{"formula": "SrGeBr6", "sg": "R-3m", "xc": "SOGGA", "remark": "doubtful", "orientationally averaged electronic relative permittivity εr,∞": 4.225, "n_avg (long-wavelength limit, mean over directions)": 2.055}
{"formula": "InYAl2N4", "sg": "#156", "case": "biaxial ε∥ = +1.5%, (0001) plane", "xc": "AK13", "orientationally averaged electronic relative permittivity εr,∞": 5.279, "n_avg (long-wavelength limit, mean over directions)": 2.298}
{"formula": "cubic double perovskite Ba2UZnO6", "case": "biaxial ε∥ = +1.5%, (001) plane", "xc": "EV93", "orientationally averaged electronic relative permittivity εr,∞": 4.660, "n_avg (long-wavelength limit, mean over directions)": 2.159}
{"formula": "beta-silicon carbide", "xc": "PBEsol", "orientationally averaged electronic relative permittivity εr,∞": 7.041, "n_avg (long-wavelength limit, mean over directions)": 2.654, "optical anisotropy Δn (ne − no)": 0.000, "experimental value": "electronic permittivity 6.52 (3C, 300 K), refractive index 2.64 (β (zincblende)); SiC (6-layer polytype, P63mc): size of the birefringence 0.043 (at 589 nm, Thibault's sodium-light value)"}
{"formula": "MgAlInHfO6", "sg": "R3", "xc": "EV93", "orientationally averaged electronic relative permittivity εr,∞": 3.792, "n_avg (long-wavelength limit, mean over directions)": 1.947, "optical anisotropy Δn (ne − no)": -0.031}
{"formula": "scandium niobate (ScNbO4)", "sg": "#65", "case": "ε_[100] = +0.8%, uniaxial", "xc": "HLE16", "orientationally averaged electronic relative permittivity εr,∞": 5.704, "n_avg (long-wavelength limit, mean over directions)": 2.388}
{"formula": "tetragonal barium titanate", "sg": "#99", "case": "ε_[110] = -1.2%, uniaxial", "xc": "PBEsol", "orientationally averaged electronic relative permittivity εr,∞": 6.217, "n_avg (long-wavelength limit, mean over directions)": 2.493, "experimental value": "unstrained BaTiO3 (P4mm): electronic permittivity 5.8 (from n squared), refractive index 2.4 (average index)"}
{"formula": "MgNbOsAl", "sg": "#216", "xc": "N12", "remark": "doubtful", "orientationally averaged electronic relative permittivity εr,∞": 27.61, "n_avg (long-wavelength limit, mean over directions)": 5.255}
{"formula": "SrMg2Sb2O8", "sg": "P-3", "xc": "PBEsol", "orientationally averaged electronic relative permittivity εr,∞": 2.951, "n_avg (long-wavelength limit, mean over directions)": 1.718, "optical anisotropy Δn (ne − no)": 0.009}
{"formula": "BaSrCa2P2O", "sg": "I4mm", "xc": "PBEsol", "remark": "doubtful", "orientationally averaged electronic relative permittivity εr,∞": 8.942, "n_avg (long-wavelength limit, mean over directions)": 2.990}
{"formula": "rock-salt sodium chloride", "xc": "LDA", "orientationally averaged electronic relative permittivity εr,∞": 2.670, "n_avg (long-wavelength limit, mean over directions)": 1.634, "optical anisotropy Δn (ne − no)": 0.000, "experimental value": "electronic permittivity 2.25 (table mostly at 300 K), refractive index 1.544 (rocksalt, white light)"}
{"formula": "Pb3Sc2O6", "sg": "#139", "xc": "PBEsol", "remark": "doubtful", "orientationally averaged electronic relative permittivity εr,∞": 7.487, "n_avg (long-wavelength limit, mean over directions)": 2.736}
{"formula": "Li2InGaSe4", "sg": "#121", "xc": "PBEsol", "remark": "doubtful", "orientationally averaged electronic relative permittivity εr,∞": 7.442, "n_avg (long-wavelength limit, mean over directions)": 2.728}
{"formula": "Ca2TeCl2", "sg": "#164", "xc": "HLE16", "orientationally averaged electronic relative permittivity εr,∞": 3.798, "n_avg (long-wavelength limit, mean over directions)": 1.949, "optical anisotropy Δn (ne − no)": -0.136}
{"formula": "Cs2K2HgSb2", "sg": "#166", "xc": "PBEsol", "remark": "doubtful", "orientationally averaged electronic relative permittivity εr,∞": 5.559, "n_avg (long-wavelength limit, mean over directions)": 2.358}
{"formula": "Al8Sb7As", "sg": "#42", "xc": "PBEsol", "remark": "doubtful", "orientationally averaged electronic relative permittivity εr,∞": 11.80, "n_avg (long-wavelength limit, mean over directions)": 3.435}
{"formula": "MgCd3Se3Te", "sg": "#156", "xc": "HLE16", "orientationally averaged electronic relative permittivity εr,∞": 4.921, "n_avg (long-wavelength limit, mean over directions)": 2.218}
{"formula": "C3H9IPb", "sg": "P21/m", "xc": "SG4", "orientationally averaged electronic relative permittivity εr,∞": 3.669, "n_avg (long-wavelength limit, mean over directions)": 1.915}
{"formula": "Li2BrI", "sg": "#123", "xc": "PBEsol", "orientationally averaged electronic relative permittivity εr,∞": 3.941, "n_avg (long-wavelength limit, mean over directions)": 1.985, "optical anisotropy Δn (ne − no)": -0.016}
{"formula": "NaZnP", "sg": "#187", "xc": "PBEsol", "remark": "doubtful", "orientationally averaged electronic relative permittivity εr,∞": 9.121, "n_avg (long-wavelength limit, mean over directions)": 3.020}
{"formula": "Na2H4ScO4Cl", "sg": "#129", "case": "constrained to the Na2H4AlO4Cl lattice", "xc": "EV93", "orientationally averaged electronic relative permittivity εr,∞": 2.511, "n_avg (long-wavelength limit, mean over directions)": 1.585, "optical anisotropy Δn (ne − no)": -0.026}